Simulation summary

Compound  Space group  System  Theory  Remark  Result  lab value
HgInAlTe$_{4}$  I$\bar{4}$  -  DFT-r2SCAN  -  orientationally averaged effective hole mass (harmonic average) 0.246 m0  -
ZnS  R3m  -  DSH+SOC  -  computed minimum vertical band gap 3.999 eV  ZnS (β, F-43m): band gap = 3.6 eV (0 K)
AlInF$_{4}$  C2/c  -  DFT-r2SCAN  -  mean Al–neighbor distance (6 nearest neighbors) 1.815 angstrom  -
CaZn$_{2}$SeO$_{6}$  R3  -  r²SCAN+D3(BJ)  -  average volume per atom 10.9 Å³/atom  -
AlZrTa  Cmme  -  DFT (LDA)  doubtful: it includes the strain energy of another functional's geometry  formation energy from the elements -0.05 eV per atom  -
RbIF  I4/mmm  -  HISS  -  ω$_{max}$(Γ) of the simulation cell 256.8 cm-1  -
AgVGe  P4/nmm  -  DFT-r2SCAN  -  density ρ 7.824 g/cm^3; mean NN distance 2.593 angstrom; a 3.888 angstrom; unit-cell parameter c 6.500 angstrom; average distance from the Ag site to its 9 nearest neighbors 2.836 angstrom  -
Ca$_{2}$RhPt$_{3}$  R$\bar{3}$m  +4.5% shear strain between [1-100] and [0001]  DFT-HSE06  -  minimum optical phonon frequency ω$_{min}$ at the Γ point (imaginary modes negative) 74.65 cm-1  -
CsRbSrSe$_{2}$O$_{8}$  R3m  -  DFT-PBEsol  -  computed E$_{gap}$ 3.92 eV  -
Ga$_{4}$AsSb$_{3}$  P$\bar{4}$m2  -  DFT-PBEsol  -  formation energy from the elements -0.14 eV per atom  -
AuAg$_{2}$Zn  P4/mmm  -  DFT-PBEsol  -  DOS within ~0.2 eV of E$_{F}$ 0.286 states/eV per atom; mean magnitude of the group velocity on the Fermi surface 11.18 10⁵ m/s; G$_{VRH}$ 32.38 GPa; Young's modulus E in the Hill approximation 89.69 GPa; C$_{11}$ 152.5 GPa; C$_{12}$ 125.1 GPa  -
Ta$_{2}$Nb$_{2}$Pt  Cm  -  DFT-PBEsol  without LO-TO splitting  maximum zone-center phonon frequency (no LO-TO splitting) 239 cm-1  -
Na$_{4}$RaP$_{2}$  R$\bar{3}$m  -  DFT-r2SCAN  without LO-TO splitting  maximum zone-center phonon frequency (no LO-TO splitting) 242 cm-1  -
10H-SiC  P3m1  +0.5% biaxial strain in the (10-10) plane  DD-r²SCANH  -  computed E$_{gap}$ 3.19 eV  unstrained SiC (3C): band gap = 2.3 eV (indirect; same value listed for 0 K and room temperature)
MnFe2Sn  Fm-3m  -  DFT-PBEsol  not the ground state  minimum optical phonon frequency ω$_{min}$ at the Γ point (imaginary modes negative) 212.6 cm-1  -
SnWS$_{4}$  P2/m  -  BEEF-vdW  -  DOS within ~0.2 eV of E$_{F}$ 0.260 states/eV per atom  -
GaSi$_{5}$  P$\bar{6}$m2  -  DFT-PBEsol  -  average volume per atom 14.6 Å³/atom  -
Li2BeSi  F-43m  -  DFT-r2SCAN  -  a 5.720 angstrom; density ρ 1.809 g/cm^3; mean NN distance 2.477 angstrom  -
alpha-SnS  Pnma  at 4.5 GPa  DFT (LDA)  -  average volume per atom 20.9 Å³/atom  SnS (Pnma) at ambient pressure: volume = 24.31 Å³/atom (diffraction)
Mg$_{2}$ZnN$_{2}$  I4/mmm  -  revTPSS  -  computed E$_{gap}$ 0.38 eV  -
SnBi$_{4}$S$_{7}$  P$\bar{3}$m1  -1.2% uniaxial strain along [11-20]  r²SCAN+rVV10  -  minimum optical phonon frequency ω$_{min}$ at the Γ point (imaginary modes negative) 15.98 cm-1  -
Zr$_{3}$Pd$_{4}$As$_{4}$  I$\bar{4}$2m  -  DFT-HSE06  -  minimum optical phonon frequency ω$_{min}$ at the Γ point (imaginary modes negative) 89.69 cm-1  -
PbZn$_{3}$S$_{3}$Te  P3m1  -  BEEF-vdW  -  formation energy from the elements -0.58 eV per atom  -
CoPt$_{2}$NiSi$_{2}$  R3m  +1.5% biaxial strain in the (0001) plane  DFT-r2SCAN  -  a 3.864 angstrom; unit-cell parameter c 19.13 angstrom; density ρ 11.36 g/cm^3; mean NN distance 2.284 angstrom; shortest Ni–neighbor distance in the first coordination shell 2.236 angstrom; distance from Ni to its farthest first-shell neighbor 2.335 angstrom  -